First-principles data

According to BEEF-vdW, n = 2 Ruddlesden–Popper O7Sr3Ti2 has a calculated energy gap of 1.92 eV. Experimentally, it has a band gap of 3.14 eV (powder, UV-visible diffuse reflectance). At the B3LYP level, BrSSb (Pnma) (remark: it relaxed far from the starting structure) shows a calculated energy gap of 2.74 eV. Measurements on BrSSb (Pnma) find a band gap of 2.2 eV. According to optB86b-vdW, NdTe2 (P4/nmm) (remark: 4f levels left out) has a calculated energy gap of 0.00 eV. When it is measured, the band gap is 0.48 eV. According to LC-ωPBE, B4C (Cm) (on the r2SCAN structure) has a calculated energy gap of 8.55 eV. In experiments on B4C (R-3m), the band gap is 2.09 eV (optical measurements). According to r2SCAN0, Cs2SnI6 (Fm-3m) has a calculated energy gap of 1.90 eV. At the PBE0 level, B6BrK3O10 (R3m) shows a calculated energy gap of 7.39 eV. According to HSE, Zn3In2S6 (P3m1) has a calculated energy gap of 0.76 eV. In experiments on it, the band gap is 2.74 eV (powder, diffuse reflectance). According to G₀W₀@r2SCAN, spinel CdIn2O4 (Fd-3m) (on the r2SCAN structure) has a calculated energy gap of 2.74 eV. According to B3LYP, InKO6Te2 (Pnma) has a calculated energy gap of 4.72 eV. According to r2SCANh, Ca3Fe2O12Si3 garnet has a calculated energy gap of 3.42 eV. At the r2SCAN0 level, Be2(BO3)(OH) (Pbca) shows a calculated energy gap of 8.91 eV. At the PBE0 level, Ba5In4S7Te4 (Imm2) shows a calculated energy gap of 2.73 eV. As measured, Ba5In4S7Te4 (Imm2) has a band gap of 2.13 eV (optical absorption edge). According to MS2, CsGeSe4Sm (P2_12_12_1) (remark: 4f levels left out) has a calculated energy gap of 2.10 eV. Experimentally, CsGeSe4Sm (P212121) has a band gap of 2.2 eV (orthorhombic). At the HSE level, layered LiO2V (R-3m) shows a calculated energy gap of 2.38 eV. At the B3LYP level, skutterudite CeFe4P12 (r2SCAN-optimized structure) shows a calculated energy gap of 1.53 eV. As measured, it has a band gap of 0.1 eV (filled skutterudite, NMR). According to r2SCANh, monoclinic CuO (remark: it relaxed far from the starting structure) has a calculated energy gap of 1.80 eV. At the LC-ωPBE level, Nd2Te3 (Pnma) (geometry optimized at the r²SCAN+rVV10 level) (remark: 4f levels left out) shows a calculated energy gap of 4.31 eV. As measured, Nd2Te3 (phase not stated) has a band gap of 0.8 eV. According to G₀W₀@HSE06, GeLi2PbS4 (I-42m) (r2SCAN-optimized structure) has a calculated energy gap of 3.67 eV. Experiment gives it an optical gap of 2.41 eV (reported as an indirect gap, at an unstated temperature). According to r2SCAN0, cubic EuO3Ti has a calculated energy gap of 1.56 eV. At the GGA-PBE level, NiSO4 (Cmcm) shows a calculated energy gap of 1.23 eV. At the HSE level, cotunnite-type SnCl2 (Pnma) (on the r2SCAN+rVV10 structure) shows a calculated energy gap of 3.91 eV. Experiment gives it a band gap of 3.9 eV. At the r2SCANh level, Cu12S13Sb4 (I-43m) shows a calculated energy gap of 0.00 eV. At the HSE06+D3 level, pyrochlore O7Ti2Yb2 shows a calculated energy gap of 4.29 eV. According to r2SCANh, FK (Fm-3m) has a calculated energy gap of 7.93 eV. Measurements on FK (Fm-3m) find a band gap of 10.8 eV.